Calculated properties

2H-tungsten(IV) sulfide, +1.5% biaxial strain in the (0001) plane by rVV10 (remark: without LO-TO splitting) => highest-frequency Γ mode without LO–TO splitting 410 1/cm [measured: WS2 (P63/mmc): highest zone-centre phonon 438 cm⁻¹ (at 300 K, by infrared reflectance, on a pressed pellet)]
Y2CdSe4 in P3m1, at 1 GPa by SevenNet-0 (machine-learned potential) (remark: without LO-TO splitting) => highest-frequency Γ mode without LO–TO splitting 277 1/cm
ordered CdSe0.5S0.5 in P-4m2, +2% uniaxial strain along [100] by DFT-PBEsol (remark: without LO-TO splitting) => highest-frequency Γ mode without LO–TO splitting 251 1/cm
ordered AlP0.25Sb0.75 in Pmm2, -1% biaxial strain in the (001) plane by PET-OMat-S (machine-learned potential) (remark: without LO-TO splitting) => highest-frequency Γ mode without LO–TO splitting 389 1/cm
trirutile-type lithium hexafluorotitanate, -3% biaxial strain in the (001) plane by DFT-PBEsol (remark: without LO-TO splitting) => highest-frequency Γ mode without LO–TO splitting 704 1/cm
BST 50/50 in P4mm, +1.5% biaxial strain in the (001) plane by DFT-PBEsol (remark: without LO-TO splitting) => highest-frequency Γ mode without LO–TO splitting 743 1/cm
TiNiSi in F-43m, -3.6% biaxial strain in the (110) plane, other dimensions held by PET-MAD-S 1.6 (machine-learned potential) (remark: without LO-TO splitting) => highest-frequency Γ mode without LO–TO splitting 417 1/cm
HfVNb2N4 in P2/m by SevenNet-0 (machine-learned potential) (remark: without LO-TO splitting) => highest-frequency Γ mode without LO–TO splitting 537 1/cm
ordered Cd0.5Zn0.5S in P3m1 by DFT-PBE (remark: without LO-TO splitting) => highest-frequency Γ mode without LO–TO splitting 307 1/cm
ordered ZnS0.5Se0.5 in P3m1, +1.2% biaxial strain in the (0001) plane by DFT-PBEsol (remark: without LO-TO splitting) => highest-frequency Γ mode without LO–TO splitting 328 1/cm
NiAs-type SnCu, +1% uniaxial strain along [0001] by PET-MAD-S 1.6 (machine-learned potential) (remark: without LO-TO splitting) => highest-frequency Γ mode without LO–TO splitting 213 1/cm
bismuth tellurium iodide, two-dimensional (2D) nanosheet by DFT-PBE (remark: without LO-TO splitting) => highest-frequency Γ mode without LO–TO splitting 147 1/cm
MgIn3 in Pm-3m by PET-OMAD-S (machine-learned potential) (remark: without LO-TO splitting) => highest-frequency Γ mode without LO–TO splitting 156 1/cm
MgCoO2 in P3m1 by rigid-ion Morse (force field) (remark: without LO-TO splitting) => highest-frequency Γ mode without LO–TO splitting 676 1/cm
Zn10SSe8Te in Cm by Stillinger-Weber (force field) (remark: without LO-TO splitting) => highest-frequency Γ mode without LO–TO splitting 426 1/cm
Li2PdO2 in Immm by DFT-PBE (remark: without LO-TO splitting) => highest-frequency Γ mode without LO–TO splitting 594 1/cm
CaGaGeH in P3m1 by PBE+D3 (remark: without LO-TO splitting) => highest-frequency Γ mode without LO–TO splitting 1205 1/cm
MgZnSSe in Pmm2, +2% uniaxial strain along [001], other dimensions held by DFT-PBE (remark: without LO-TO splitting) => highest-frequency Γ mode without LO–TO splitting 317 1/cm
CdNi3O4 in Pm-3m by CHGNet 0.3.0 (machine-learned potential) (remark: without LO-TO splitting) => highest-frequency Γ mode without LO–TO splitting 499 1/cm
delta-YH2 in Fm-3m by DFT-PBEsol (remark: without LO-TO splitting) => highest-frequency Γ mode without LO–TO splitting 1120 1/cm
Ge2Si in C2/m, -0.5% biaxial strain in the (001) plane by DFT-PBEsol (remark: without LO-TO splitting) => highest-frequency Γ mode without LO–TO splitting 467 1/cm
moly disulfide, two-dimensional (2D) nanosheet by AM05 (remark: without LO-TO splitting) => highest-frequency Γ mode without LO–TO splitting 476 1/cm
NaHg3 in Pm-3m by PET-OMAD-S (machine-learned potential) (remark: without LO-TO splitting) => highest-frequency Γ mode without LO–TO splitting 149 1/cm
ω-titanium, at 4 GPa by GFN1-xTB (tight binding) (remark: without LO-TO splitting) => highest-frequency Γ mode without LO–TO splitting 294 1/cm
ScCu2GaO4 in P-3m1 by DFT-PBE (remark: without LO-TO splitting) => highest-frequency Γ mode without LO–TO splitting 713 1/cm
ordered AlP0.2As0.8 in I-4 by PET-OMat-S+D3(BJ) (machine-learned potential) (remark: without LO-TO splitting) => highest-frequency Γ mode without LO–TO splitting 416 1/cm
alpha-cristobalite germanium(IV) oxide, +2.4% biaxial strain in the (001) plane, other dimensions held by DFT (LDA) (remark: without LO-TO splitting) => highest-frequency Γ mode without LO–TO splitting 924 1/cm [measured: unstrained GeO2 (rutile-type, P42/mnm): highest zone-centre phonon 873 cm⁻¹ (300 K, micro-Raman spectroscopy)]
ordered Si0.5Ge0.5 in Pmma, +2.4% uniaxial strain along [001] by PET-MAD-S 1.6 (machine-learned potential) (remark: without LO-TO splitting) => highest-frequency Γ mode without LO–TO splitting 474 1/cm [measured: Si0.5Ge0.5 (diamond-type random alloy, Fd-3m): highest zone-centre phonon 490 cm⁻¹ (film, 300 K, Raman scattering)]
RuAsP in Pmn21, -1.5% uniaxial strain along [001] by DFT-PBE (remark: without LO-TO splitting) => highest-frequency Γ mode without LO–TO splitting 447 1/cm
tetragonal perovskite barium metatitanate, at 8 GPa by PBEsol+U (remark: doubtful; without LO-TO splitting) => highest-frequency Γ mode without LO–TO splitting 516 1/cm [measured: BaTiO3 (P4mm) at ambient pressure: highest zone-centre phonon 515 cm⁻¹ (single crystal, Raman)]
NaLiLu2O4 in I-4m2 by MACE-MPA-0 (machine-learned potential) (remark: without LO-TO splitting) => highest-frequency Γ mode without LO–TO splitting 445 1/cm
ordered Ge0.125Si0.875 in Cm by PET-MAD-S 1.6 (machine-learned potential) (remark: without LO-TO splitting) => highest-frequency Γ mode without LO–TO splitting 503 1/cm